GGA-PBEsol predicts that Co2PtNiAl4 in P4/mmm, #123 has a minimum optical phonon frequency ω_min at the Γ point (imaginary modes negative) of 71.89 cm-1.
LDA predicts that a substitutional Mn impurity at the Co site (6-fold site) in pentlandite nonacobalt octasulfide (1-in-18 replacement) (remark: doubtful: it includes the strain energy of another functional's geometry) has a substitution energy of 0.08 eV.
GGA-PBEsol predicts that SiGe(001) in C2/m, #12 (film thickness: 20.1 Å, termination: H) has an electron affinity (EA) of 3.89 eV.
r2SCAN+D3(BJ)-ATM gives Ti3MoSi2C6(100) in C2, #5 (slab thickness = 4.8 Å) a N(E) within ~0.2 eV of EF of 0.268 states/eV per atom.
r2SCAN+D4 predicts that Cd2HgTe3(100) in I-4m2, #119 (slab thickness = 9.4 Å) (remark: doubtful: it includes the strain energy of another functional's geometry) has a surface energy σ of 0.29 J/m2.
GGA-PBE gives neutral Ge on the Se site (site 1 of 3) in La3CuGeSe7 in P63, #173 (24-site supercell) a mean outward displacement of first-shell atoms from the defect site of -0.022 Å and a largest atomic shift in the host crystal of 0.118 Å.
SevenNet-l3i5 (machine-learned potential) predicts that PtCoOSe(11-20) in R3m, #160 (slab thickness = 4.7 Å) has a surface energy σ of 0.35 J/m2.
PBE+D3(BJ) gives a sheet of BiSbSeTe2 in C2/m (2 layers) a computed smallest valence-to-conduction band gap at the same k-point of 0.520 eV.
GGA-PBE predicts that CoPd in R-3m, #166 has a N(E) within ~0.2 eV of EF of 1.179 states/eV per atom, an average band velocity magnitude at EF of 3.343 10⁵ m/s, a DOS spin polarization near EF of -76.33 % and a largest single-site spin moment (m_max) of 1.933 μB. In experiments on CoPd (alloy, Fm-3m), the ordered moment is 2 μB (for Co, neutron diffuse scattering).
GGA-PBE predicts that A-type scandia(0001) (slab thickness = 5.5 Å) has an IP of 7.06 eV.
LDA predicts that PtNiCuAl3(110) in P4mm, #99 (slab thickness = 8.4 Å) (remark: doubtful: it includes the strain energy of another functional's geometry) has a surface energy σ of 1.40 J/m2.
GGA-PBE gives neutral Li in an interstitial position in α-cristobalite silica in P41212, #92 (in the oxygen-rich limit, using a cell of 24 atoms) a formation enthalpy of 1.49 eV.
SCC-DFTB (tight binding) gives the (0001) surface of hcp Ag in P63/mmc (9.4 Å film) a surface energy σ of 1.09 J/m2. In experiments on Ag (Fm-3m), the mean surface energy is 1.14 J/m².
GGA-PBEsol gives SrCdSnH2 in P3m1 a minimum optical phonon frequency ω_min at the Γ point (imaginary modes negative) of 90.46 cm-1.
LDA gives a (110) film of InP (about 8 Å thick, with Sb for the outermost P) an IP of 4.45 eV.
MACE-MPA-0 (machine-learned potential) gives the (001) surface of Al4GeO8 in C2/m (15.2 Å film) a surface energy σ of 1.27 J/m2.
PW91 predicts that a nanosheet of WS2 (tungsten disulfide) has an electron affinity (EA) of 3.79 eV.
HSE06@PBE gives the (010) surface of SnSiO4 in Cmmm (12.9 Å film) an IP of 8.60 eV.
GGA-PBEsol gives the (11-20) surface of TaNbN in P3m1 (4.6 Å film) a surface energy σ of 2.90 J/m2.
GGA-PBE gives a nanosheet of CdMnCl4 a largest single-site spin moment (m_max) of 4.337 μB.
PET-MAD-S 1.6 (machine-learned potential) gives SrSi2 in P4332 a modulus of rigidity (Hill average) of 25.42 GPa, a Hill Young's modulus EH of 66.91 GPa, a C11 of 77.18 GPa, a C12 of 52.35 GPa, a C44 of 40.91 GPa and a Poisson's ratio (Hill) of 0.316.
r²SCAN predicts that Pt6CoNiSi8 in Cm has a N(E) within ~0.4 eV of EF of 0.237 states/eV per atom.
MACE-MPA-0 (machine-learned potential) gives a neutral O-site vacancy in B4 magnesium oxide (in the oxygen-rich limit, using a cell of 36 atoms) a formation enthalpy of 6.65 eV.
GGA-PBE gives the (110) surface of CdO in F-43m (7.2 Å film) an electron affinity (EA) of 5.03 eV.